When CrNbC2 in R-3m is calculated with rSCAN, the volume per atom is 10.2 Å³ per atom. When RuNiSi2 in P21 (+1.6% biaxial strain in the (100) plane) is calculated with DFT-PBE, the volume per atom is 12.5 Å³ per atom. When GeSSe in C2 (I212121 order) is calculated with DFT-PBEsol, the calculated E_gap is 1.61 eV. When Mg3ZnO4 in Pm-3m (-0.8% biaxial strain parallel to (001)) is calculated with DFT-PBE, the E(ε) − E(0) is 1.226 meV per atom and the average in-plane normal stress (+ tensile, − compressive) is -2.363 GPa. We ran DFT-PBE on Cd5ZnO6 in P-6m2 (remark: doubtful) and found that its electronic DOS in a window of about ±0.4 eV centered on the Fermi energy is 0.044 states/eV per atom. We ran PET-MAD-S 1.6 (machine-learned potential) on KScO2 in R-3m (-1.5% uniaxial strain along [1-100]) and found that its E(ε) − E(0) is 1.910 meV per atom and its σ_uniaxial (tensile > 0) is -3.047 GPa. We ran DFT-PBE on InGaAl2O6 in Cm ([100] axis strained uniaxially by -0.5%) and found that its distance from O to its farthest first-shell neighbor is 1.960 Å and its avg. transverse strain εT is 0.164 %. We ran DFT-PBEsol on In4Ga3P5As2 in R3m and found that its volume per atom is 23.9 Å³ per atom. When CoAgSn8 in C222 is calculated with DFT-PBE (remark: doubtful: it includes the strain energy of another functional's geometry), the ΔHf is 0.01 eV atom⁻¹. When Ni3In3Sn2 in Pm is calculated with PET-OMat-S (machine-learned potential) (remark: without LO-TO splitting), the ω_max(Γ) is 214 cm-1. When Zn2SeS in P-4m2 is calculated with DFT-PBEsol, the volume per atom is 20.7 Å³ per atom. When TlPbClI2 in P4/mmm is calculated with PET-MAD-S 1.6 (machine-learned potential), the volume per atom is 44.1 Å³ per atom. We ran DFT-PBEsol on ReO3-type WO3 (remark: doubtful: it includes the strain energy of another functional's geometry) and found that its energy relative to the P4/nmm phase is 22.31 meV per atom. We ran PET-MAD-S 1.6 (machine-learned potential) on VZn2Al in P4/mmm (-1% biaxial strain parallel to (100)) (remark: without LO-TO splitting) and found that its ω_max(Γ) is 354 cm-1. We ran DFT-PBEsol on B2 MgAu in Pm-3m (at p = 4 GPa) and found that its cell parameter a is 3.215 Å, its mass density is 11.06 g/cm³, its mean NN distance is 2.784 Å, its shortest center-to-vertex distance in the Mg coordination polyhedron is 2.784 Å, its distance from Mg to its farthest first-shell neighbor is 2.784 Å and its relative volume variation is -3.800 %. In the lab, MgAu (CsCl type, Pm-3m) at ambient pressure shows a = 3.259 Å. When BaTaTe3 in P63/mmc is calculated with PET-OMAD-S (machine-learned potential), the lowest ω_opt(Γ) (< 0 if imaginary) is -26.90 cm-1. We ran DFT (LDA) on Sc3CoC4 in Immm (-1% uniaxial strain along [100]) and found that its volume per atom is 10.5 Å³ per atom. As measured, unstrained Sc3CoC4 (Immm) has a volume of 11.11 Å³/atom (293 K, diffraction). We ran DFT-PBE on Nb8C3N5 in Pmmm and found that its volume per atom is 11.0 Å³ per atom. We ran DFT-PBE on MnSe in I-4m2 and found that its maximum atom-resolved spin moment is 4.118 μB. When LiFe6Ge3Si in R3m is calculated with MACE-MPA-0 (machine-learned potential), the volume per atom is 12.7 Å³ per atom. We ran DFT (r2SCAN) on La3CoTiO8 in Cmcm and found that its maximum atom-resolved spin moment is 2.930 μB. When NaO in Immm (-1.2% biaxial strain parallel to (010)) is calculated with DFT-PBE, the distance from O to its farthest first-shell neighbor is 1.541 Å and the strain perpendicular to the (010) plane is 0.734 %. We ran DFT-PBE on AgCuS in P4/nmm (at p = 8 GPa) (remark: doubtful) and found that its electronic DOS in a window of about ±0.2 eV centered on the Fermi energy is 0.070 states/eV per atom. When Sc5PtSb3 in P63/mcm (+1.5% biaxial strain in the (0001) plane) is calculated with DFT-PBE, the electronic DOS in a window of about ±0.4 eV centered on the Fermi energy is 0.931 states/eV per atom, the E(ε) − E(0) is 5.208 meV per atom and the average in-plane normal stress (+ tensile, − compressive) is 2.490 GPa.